DFT results

Compound & Symmetry & System & Theory & Volume per atom [Å³ per atom] & experiment \\
\hline
Hf4RhAu & P4/mmm & - & MS0 & 19 & - \\
MgBeGe2As2P2 & C2 & - & r²SCAN & 21 & - \\
LiTiPdGa & F-43m & - & GGA-PBEsol & 14 & - \\
CoSi2 & I4/mcm & - & SevenNet-0 (machine-learned potential) & 12 & CoSi2 (Fm-3m): volume = 12.87 Å³/atom (diffraction) \\
Li2O & Fm-3m & +2.4% biaxial strain in the (110) plane & DFT-LDA & 8 & unstrained Li2O (Fm-3m): volume = 8.19 Å³/atom (diffraction) \\
InGeGaTe3 & Fmm2 & - & HISS & 28 & - \\
Ga2B2As2PSb & P2 & - & DFT-LDA & 18 & - \\
Ta3V & P2/m & - & CHGNet 0.3.0 (machine-learned potential) & 17 & - \\